Crystal, Symmetry, System, measured, Functional, Remark, Result
ordered W₀.₇₅Mo₀.₂₅Se₂, "Imm2, orthorhombic", -, -, GFN1-xTB (tight binding), doubtful, mean electron mass 0.72 m_e
NiPd, "R-3m, rhombohedral", -, -, GGA-PBE, doubtful, spin polarisation near the Fermi level -76.69 %
LiHgAs₃O₆, "R3, rhombohedral", -, -, GGA-PBEsol, -, volume 18.9 Å³/atom
Zr₂AuCuSi₄, "P-4m2, tetragonal", -, -, PW91, -, density of states within about 0.2 eV of the Fermi level 0.423 states/eV per atom
ordered InP₀.₄Sb₀.₆, "Imm2, orthorhombic", uniaxial strain ∥ [010]: -1%, -, r²SCAN, -, longest distance from P to its first shell of neighbours 2.624 Å; mean transverse strain 0.265 %
CsRbClI, P4mm, -, -, optB88-vdW, -, elastic constant C33 16.60 GPa; elastic constant C44 2.15 GPa; Poisson's ratio (Hill average) 0.307; longitudinal speed of sound in a polycrystal 2.335 km/s; transverse speed of sound in a polycrystal 1.233 km/s; elastic Debye temperature 113.4 K
TiBiSc₂O₆, "R3, rhombohedral", -, -, GGA-PBEsol, -, net moment 0.09 μB/atom
ordered Si₀.₁₂₅Ge₀.₈₇₅, "P-43m, cubic", "(111) biaxial strain, ε = -1.6%", -, GFN1-xTB (tight binding), -, lowest optical phonon at the zone centre (negative if imaginary) 54.66 cm⁻¹
Sr₂HfSnO₆, "P4/mmm, tetragonal", -, -, GGA-PBEsol, doubtful, hole mass (harmonic mean over directions) 1.322 m_e
Zn2NCl, P3m1, -, -, DFT-LDA, doubtful: it includes the strain energy of another functional's geometry, energy of formation -0.46 eV/atom
perovskite BaSnO₃, -, uniaxial strain ∥ [110]: +0.75%, unstrained BaSnO3 (Pm-3m): volume = 13.87 Å³/atom (diffraction), PET-OMat-S (machine-learned potential), -, volume 14.8 Å³/atom
CsRbOs4O12, I-4m2, -3% biaxial strain in the (001) plane, -, GGA-PBEsol, "doubtful: the cells may differ in a second way, such as a distortion that only some of them made, so their differences needn't come from the stated change", longest distance from O to its first shell of neighbours 1.919 Å